strontium tungsten silicide (SrW5Si3) (I4/mmm, #139) by r2SCAN → volume 17.8 Å³/atom
silver manganese indium telluride (AgMn2InTe4) (I-42m, #121) by HSE06 → calculated band gap 2.11 eV
Nb2RuRh4Pt (I4/mmm), (110) surface by r2SCAN → surface energy 2.77 J/m2
Fe6Ge2Si (P-62m) by r2SCAN+DMFT at 600 K with a fixed double counting, paramagnetic → paramagnet's gap by DMFT 0.0 eV, largest instantaneous local moment along one axis by DMFT 2.26 μB, paramagnet's largest lasting local moment along one axis by DMFT 1.72 μB
vanadium dioxide (I41/amd, #141) by r2SCAN+U → shear modulus 66 GPa, Young's modulus 174 GPa
SrTh2H6 (Immm), (031) surface by r2SCAN → work function 2.53 eV
intermetallic Sc16RuGa6Al9 (Fm-3m, #225) by r2SCAN → volume 18.8 Å³/atom
molybdenum manganese antimonide (MoMnSb2) (P21/m, #11) by r2SCAN → density 8.05 g/cm³, energy above competing phases 88 meV/atom, cohesive energy 3.52 eV/atom, states at Fermi level 0.23 per eV per atom
Ca3SiSe5 (P21/m, #11) by r2SCAN → density 3.57 g/cm³, energy above competing phases 60 meV/atom, cohesive energy 4.28 eV/atom
BaLa2Mn3N6 (C2) by r2SCAN → density 5.99 g/cm³, energy above competing phases 42 meV/atom, cohesive energy 5.02 eV/atom
intermetallic Mn2FeGa(1 0 0) slab (Imm2, #44) by r2SCAN → surface energy 1.72 J/m2
Mn4TiTc3O12 (R3c), (01-15) surface by r2SCAN+U (remark: may be polar) → surface energy 1.54 J/m2
Ga2GeSb (I-42d, #122) by r2SCAN → relative energy of the α-NaFeO2-type form 186 meV per atom
ordered BeTe0.75Se0.25 (P-4m2, #115) by r2SCAN → net magnetic moment 0.00 μB/atom
FrK2As (Fm-3m) by HSE06 → calculated band gap 1.14 eV
platinum rhodium oxide (Pt3RhO5) (P2/m, #10) by r2SCAN+rVV10 → largest atomic moment 0.23 μB, magnetisation 0.03 T, size of the spin polarisation at Fermi level 37 %, lead of parallel spins over the best other order -7 meV per magnetic atom
Li2Ru2Si2B (I4/mmm) by r2SCAN → volume 15.2 Å³/atom
Ta2SiO7 (C2) by r2SCAN+rVV10 → formation energy -3.07 eV/atom
manganese tetraborate (Cmcm, #63) by r2SCAN+U → formation energy -2.57 eV/atom
Ca4NiO5 (Imm2) by r2SCAN+U → largest atomic moment 1.65 μB, magnetisation 0.00 T, lead of parallel spins over the best other order -30 meV per magnetic atom
scandium tungsten arsenide (ScWAs3) (Cm, #8) by r2SCAN+rVV10 → volume 18.4 Å³/atom
ScNbOSe3 (Pnma) by r2SCAN+rVV10 → net magnetic moment 0.00 μB/atom
manganese nickel arsenide (MnNiAs) (P-62m, #189) by r2SCAN → density 7.63 g/cm³, energy above competing phases 18 meV/atom, cohesive energy 3.98 eV/atom, states at Fermi level 0.37 per eV per atom
perovskite CdVO3 (Pnma, #62) by r2SCAN+U → gain of a spin spiral over the lowest collinear order 0.0 meV per magnetic atom, twist of the spin spiral 0 ° per nm, angle from collinear of the spiral's nearest spins that turn 0.00 °, share of a twist's cost that competing couplings take away 20 %
MnFe3 (Fm-3m), (110) surface by r2SCAN → surface energy 2.16 J/m2
mercury manganese oxide (Hg2Mn3O8) (C2/m, #12) by r2SCAN+U → formation energy -1.42 eV/atom
Sc2IrO6 (P-31m) by r2SCAN (remark: the magnetic order is undecided) → net magnetic moment 0.00 μB/atom
MnGeSiO6 (Pmn21, #31) by r2SCAN+U → gain of a spin spiral over the lowest collinear order 0.5 meV per magnetic atom, twist of the spin spiral 215 ° per nm, period of the spin spiral 17 Å, angle from collinear of the spiral's nearest spins that turn 60 °
titanium iron cobalt silicide (Ti2FeCoSi) (Cm, #8) by r2SCAN → largest atomic moment 2.16 μB, magnetisation 0.21 T, size of the spin polarisation at Fermi level 0.00 %, lead of parallel spins over the best other order 31 meV per magnetic atom
intermetallic LuYMn4 (F-43m, #216) by r2SCAN → formation energy -0.10 eV/atom
ZrGe7 (Imma) by r2SCAN → volume 22.1 Å³/atom
barium titanium sulfide (Pnma, #62) by r2SCANh → volume 23.6 Å³/atom; vs measured: BaTiS3 (P63/mmc): volume 22.92 Å³/atom (diffraction)